First-principles data

Sr2NiCu (P63/mmc) / r2SCAN+rVV10 / average volume per atom: 29.4 Å^3/atom
Ti2PtNiSi2 (R3m), +1.2% uniaxial strain along [11-20] / DFT (r2SCAN) / average volume per atom: 15.6 Å^3/atom
KYO2 (P6_3/mmc), at 10 GPa / PET-MAD-S 1.6 (machine-learned potential) / average volume per atom: 14.6 Å^3/atom
SrYAuSe3 (Cmcm) / DFT (r2SCAN) / average volume per atom: 25.5 Å^3/atom
scheelite-type barium molybdate, +3% biaxial strain in the (001) plane / hybrid DFT (HSE06) / average volume per atom: 17.3 Å^3/atom [measured: unstrained BaMoO4 (I41/a): volume 16.67 Å³/atom (298 K, diffraction)]
Ga3Al2N2As3 (Cm) / DFT (r2SCAN) / average volume per atom: 17.2 Å^3/atom
Al2PAs (P-4m2) / LAK / average volume per atom: 22.1 Å^3/atom
copper zinc germanium sulfide (Aem2) / PET-MAD-S 1.6 (machine-learned potential) / average volume per atom: 18.6 Å^3/atom
CaCo2Pb2 (I4/mmm) / DFT (r2SCAN) / average volume per atom: 21.1 Å^3/atom
iron (Fm-3m) / rVV10 / average volume per atom: 10.7 Å^3/atom [measured: volume 11.58 Å³/atom (diffraction)]
Ta5Mo (Cmmm), at 16 GPa / SevenNet-0 (machine-learned potential) / average volume per atom: 16.7 Å^3/atom
geikielite (magnesium titanate) / rigid-ion Morse (force field) / average volume per atom: 10.6 Å^3/atom [measured: volume 10.26 Å³/atom (diffraction)]
LuMn6Se8 (Fm-3m) / PET-OMat-S (machine-learned potential) (remark: not the ground state) / average volume per atom: 29.7 Å^3/atom
InAl3N2As2 (R3m) / DFT (r2SCAN) / average volume per atom: 17.4 Å^3/atom
AgCuBi (I4/mmm) / DFT-LDA / average volume per atom: 19.2 Å^3/atom
Mg2Ge3 (Pnnm) / DFT-LDA / average volume per atom: 19.9 Å^3/atom
Yb3PbC (Pm-3m) / DFT (r2SCAN) (remark: doubtful: two programs disagree under PBEsol) / average volume per atom: 24.0 Å^3/atom
monoclinic TaNi3 / DFT (r2SCAN) / average volume per atom: 12.0 Å^3/atom [measured: TaNi3 (Pmmn): volume 12.22 Å³/atom (diffraction)]
Pb4S3Se (Amm2) / rev-vdW-DF2 / average volume per atom: 26.7 Å^3/atom
MoCu3RuNi3 (Aem2) / DFT (r2SCAN) / average volume per atom: 12.0 Å^3/atom
Ta4VMn5 (P4/mmm), +2% biaxial strain in the (001) plane / hybrid DFT (HSE06) / average volume per atom: 14.1 Å^3/atom
SnSi7C2 (Cm), +1.6% biaxial strain in the (001) plane / MACE-MPA-0 (machine-learned potential) / average volume per atom: 17.6 Å^3/atom
NaLaZr2O6 (R3), -1.5% uniaxial strain along [1-100] / hybrid DFT (HSE06) / average volume per atom: 13.5 Å^3/atom
Sr2LuInTe4 (Imma), C2/m order with 62% unlike pairs / PET-OMat-S (machine-learned potential) / average volume per atom: 34.8 Å^3/atom
2H-niobium disulfide, started as trigonal prismatic (2H) / HSE06+D3(BJ) / average volume per atom: 18.3 Å^3/atom
TiMoFe (Imma) / DFT (PBEsol) / average volume per atom: 14.1 Å^3/atom
LuNiGa5 (P4/mmm) / HSE12s / average volume per atom: 16.9 Å^3/atom
Mg3Au4Al (I4/mmm) / PET-MAD-S 1.6 (machine-learned potential) / average volume per atom: 17.1 Å^3/atom
Ru3Co (Imm2) / r2SCAN+rVV10 / average volume per atom: 12.7 Å^3/atom
Sr2YO3 (P-3m1), P-3m1 order with 17% unlike pairs / DFT (PBEsol) / average volume per atom: 15.5 Å^3/atom
ZnSi5 (Cmmm) / DFT (PBEsol) / average volume per atom: 14.5 Å^3/atom
Al2Ge2O7 (P43212) / DFT (PBEsol) / average volume per atom: 10.6 Å^3/atom [measured: Al2Ge2O7 (C2/c): volume 11.39 Å³/atom (diffraction)]